DFT results

r²SCAN run on Ca1 Cd1 O8 S2 [I-4m2], (310) surface finished: surface energy = 0.5 J/m2
r2SCAN+D4 run on Bi4 Cl2 Nb4 O15 [P-1] finished: density = 6.74 g/cm³, energy above competing phases = 21 meV/atom
r2SCAN+rVV10 run on K2PbHgS4 [I-42m] finished: density = 5.00 g/cm³, energy above competing phases = 76 meV/atom, cohesive energy = 3.00 eV/atom
r²SCAN run on Li1 O2 W1 [P-1], (001) surface (remark: may be polar) finished: surface energy = 1.1 J/m2
r²SCAN run on Cu1 Mg1 S3 Sc1 [R3m] finished: calculated least direct gap = 1.73 eV
r2SCAN+rVV10 run on Hg1 Mo1 Se2 [P-6m2], neutral Se vacancy finished: change of the net moment by a vacancy = 0.00 μB
HSE run on As1 Cu2 K1 S4 [P3₁21] finished: net moment = 0.0 μB/atom
r²SCAN run on B4 Sc1 W2 [Immm] finished: density = 10.84 g/cm³, energy above competing phases = -1 meV/atom, cohesive energy = 7.04 eV/atom, states at Fermi level = 0.17 per eV per atom
r2SCAN+D4 run on Nb2CI2 [P-3m1] finished: energy of formation = -0.6 eV/atom
r²SCAN run on O1 Sr1 [R3m] finished: volume = 17 Å³/atom; vs lab value: O1 Sr1 (Fm-3m): volume = 17.18 Å³/atom (diffraction)
r²SCAN run on Ba2Sr4Y3W6N18 [Immm] finished: density = 7.82 g/cm³, energy above competing phases = 0 meV/atom, cohesive energy = 5.97 eV/atom, states at Fermi level = 0.11 per eV per atom
HSE run on Sn(PO4)F [C2/c] finished: calculated least direct gap = 5.05 eV, calculated band gap with spin-orbit coupling = 5.05 eV